At the DFT-PBEsol level, Ce2Fe3CoP4 (space group No. 21) shows a volume of 14.3 Å^3/atom. At the DFT-r2SCAN level, NbCoSi (space group F-43m) (+1.5% uniaxial strain along [111]) shows a volume of 14.7 Å^3/atom. At the DFT-PBEsol level, CaBi2SO3 (space group No. 8) shows a volume of 20.5 Å^3/atom. At the MS-B86bl level, LaScO2 (space group No. 166) shows a volume of 19.8 Å^3/atom. According to HISS, antiperovskite tetramanganese nitride has a volume of 13.8 Å^3/atom. Experiment gives Mn4N (Pm-3m) a volume of 11.57 Å³/atom (diffraction). At the DFT (LDA) level, Pb3P4 (space group No. 215) shows a volume of 23.8 Å^3/atom. According to DFT-PBEsol, MnWV4 (space group No. 119) has a volume of 13.4 Å^3/atom. According to DFT-HSE06, Rb3K3OTe2 (space group No. 42) has a volume of 36.5 Å^3/atom. At the DFT-r2SCAN level, In3P2As (space group No. 31) shows a volume of 26.6 Å^3/atom. According to HSEsol, ZrIn3 (space group No. 139) has a volume of 21.6 Å^3/atom. At the HSE03 level, HfSiS4 (space group No. 141) shows a volume of 20.7 Å^3/atom. At the DFT-r2SCAN level, Zn3STe2 (space group Imm2) shows a volume of 25.3 Å^3/atom.